First-principles data

DFT-PBEsol predicts that NaCuO (space group I4/mmm) has a theoretical density of 3.794 g/cm3, a mean NN distance of 2.003 angstrom, an a of 8.749 angstrom, a c-axis lattice parameter of 4.690 angstrom and a mean distance d_avg of the 4 nearest atoms from the Na site of 2.360 angstrom. As measured, it has a = 8.87, c = 4.67 Å (diffraction). DFT-PBEsol gives Cr3AgN (space group P-4m2, tetragonal) a theoretical density of 7.815 g/cm3, a mean NN distance of 2.094 angstrom, an a of 3.874 angstrom, a c-axis lattice parameter of 3.935 angstrom and a mean distance d_avg of the 2 nearest atoms from the Cr site of 1.949 angstrom. DFT-PBE gives γ-Si3N4 (space group Fd-3m) a theoretical density of 3.912 g/cm3, a mean NN distance of 1.822 angstrom, an a of 7.810 angstrom and a minimum Si–neighbor distance d_min of 1.792 angstrom. When it is measured, the density is 4.03 g/cm³ (γ, spinel) and a = 7.8 Å (γ, powder, X-ray diffraction). DFT-PBE gives VSO5 (space group Pnma) a theoretical density of 2.898 g/cm3, a mean NN distance of 1.560 angstrom, an a of 11.09 angstrom, a unit-cell parameter b of 5.189 angstrom, a c-axis lattice parameter of 6.489 angstrom and a mean distance d_avg of the 6 nearest atoms from the V site of 1.938 angstrom. Experimentally, it has a = 7.376, b = 6.269, c = 7.082 Å (292 K, diffraction, on the paper's own axes). Experimentally, VSO5 (α, P4/n) has a density of 3.36 g/cm³ (powder, X-ray density). DFT-PBEsol predicts that AuBiSe2 (space group P3m1) has a theoretical density of 8.172 g/cm3, a mean NN distance of 2.699 angstrom, an a of 4.319 angstrom, a c-axis lattice parameter of 7.092 angstrom and an average first-shell bond length around the Se site of 2.768 angstrom. DFT-PBE predicts that Al3NAs2 (space group P3m1, trigonal) has a theoretical density of 3.587 g/cm3, a mean NN distance of 2.197 angstrom, an a of 3.753 angstrom, a c-axis lattice parameter of 9.289 angstrom and a mean distance d_avg of the 4 nearest atoms from the N site of 2.141 angstrom. DFT-PBEsol predicts that LiGaTe2 (space group P4/mmm) has a theoretical density of 5.739 g/cm3, a mean NN distance of 3.071 angstrom, an a of 5.592 angstrom, a c-axis lattice parameter of 3.071 angstrom and a mean distance d_avg of the 4 nearest atoms from the Li site of 3.130 angstrom. DFT-PBEsol predicts that SbGaAs2 (space group Cm, monoclinic) has a theoretical density of 5.618 g/cm3, a mean NN distance of 2.509 angstrom, an a of 16.58 angstrom, a unit-cell parameter b of 3.999 angstrom, a c-axis lattice parameter of 9.994 angstrom and a conventional unit-cell parameter β of 114.0 deg.